{"compound": "orthorhombic lithium copper vanadate (LiCuVO₄)", "space_group": "No. 74", "method": "HSEsol", "cell length a [angstrom]": 5.582, "lattice constant b [angstrom]": 5.709, "lattice constant c [angstrom]": 8.688, "lab value": "a = 5.652, b = 5.81, c = 8.75 Å (diffraction, on the paper's own axes)"}
{"compound": "zinc-blende cuprous bromide", "method": "LAK", "formation energy per atom [eV/atom]": -0.44, "lab value": "formation enthalpy = -25.1 kcal/mol (sphalerite, 298 K)"}